Simulation summary

[PBE] tetragonal MoMnN (space group I-4m2, tetragonal): E_f = -0.24 eV atom⁻¹
[PBEsol] Sc2GaAl2As5 (space group Imm2): E_f = -0.53 eV atom⁻¹
[r2SCAN+D3(BJ)] Li4Cd2PbSn (space group R-3m) (remark: doubtful: it includes the strain energy of another functional's geometry): E_f = -0.33 eV atom⁻¹
[LDA] cubic Ni3ZnSi (space group Pm-3m, cubic): E_f = 0.35 eV atom⁻¹
[rev-vdW-DF2] monoclinic BiSbSeTe2 (space group Cm, monoclinic): E_f = -0.22 eV atom⁻¹
[r²SCAN] HfCoSi2 (space group Pmmm): E_f = -0.27 eV atom⁻¹
[PBE] hexagonal Er2Mn12P7 (space group P-6, hexagonal): E_f = -0.71 eV atom⁻¹
[PBE] monoclinic Pt3PdSi4 (space group Pm, monoclinic) (remark: doubtful: it includes the strain energy of another functional's geometry): E_f = -0.60 eV atom⁻¹
[LAK] orthorhombic SrZrO3 (space group Imma, orthorhombic) (remark: doubtful: it includes the strain energy of another functional's geometry): E_f = -3.65 eV atom⁻¹ [measured: SrZrO3 (orthorhombic perovskite, Pnma): formation enthalpy = -3.664 eV/atom (powder, 298.15 K, emf third-law analysis combined with binary oxide data)]
[rev-vdW-DF2] Hf2ZrTi2N5 (space group Cm) (remark: doubtful: it includes the strain energy of another functional's geometry): E_f = -2.00 eV atom⁻¹
[PBE+D3(BJ)] Ti2CS2 (space group I4/mmm): E_f = -0.78 eV atom⁻¹
[MACE-MPA-0 (machine-learned potential)] tetragonal ordered BaZr0.5Hf0.5O3 (space group P4/mmm, tetragonal), started as Pmmm: E_f = -3.45 eV atom⁻¹
[PBEsol] Na2Mg2CS (space group Pmm2): E_f = -0.06 eV atom⁻¹
[PBEsol] tetragonal ordered Cs0.5Rb0.5SnCl3 (space group P4/mmm, tetragonal): E_f = -1.46 eV atom⁻¹
[rSCAN] orthorhombic TiTaO4 (space group Cmmm, orthorhombic) (remark: doubtful: it includes the strain energy of another functional's geometry): E_f = -3.16 eV atom⁻¹
[r²SCAN] rhombohedral AlBNSb (space group R3m, rhombohedral): E_f = 0.05 eV atom⁻¹
[LDA] monoclinic Mg2ScGa3O8 (space group Cm, monoclinic) (remark: doubtful: it includes the strain energy of another functional's geometry): E_f = -2.72 eV atom⁻¹
[LDA] hexagonal ordered WS1.5Se0.5 (space group P-6m2, hexagonal), P-6m2 order with 15% unlike pairs (remark: doubtful: it includes the strain energy of another functional's geometry): E_f = -0.91 eV atom⁻¹
[PBEsol] rhombohedral Fe2PF (space group R-3m, rhombohedral) (remark: doubtful: the cell's symmetry or starting geometry may have kept it from a lower structure): E_f = -0.47 eV atom⁻¹
[PBE] cubic LiF (space group Fm-3m, cubic): E_f = -2.96 eV atom⁻¹ [measured: formation enthalpy = -612 kJ/mol (standard enthalpy)]
[PBE+U] monoclinic GdIrPt3As6 (space group C2/c, monoclinic): E_f = -0.61 eV atom⁻¹
[MACE-MPA-0+D3(BJ) (machine-learned potential)] TaNbO5 (space group Pmn21): E_f = -2.85 eV atom⁻¹
[r²SCAN] tetragonal Pb2ZrSnO6 (space group P4/mmm, tetragonal): E_f = -2.16 eV atom⁻¹
[PET-OMAD-S (machine-learned potential)] rhombohedral GeSc2S2Te2 (space group R3m, rhombohedral) (remark: doubtful: it includes the strain energy of another functional's geometry): E_f = -1.02 eV atom⁻¹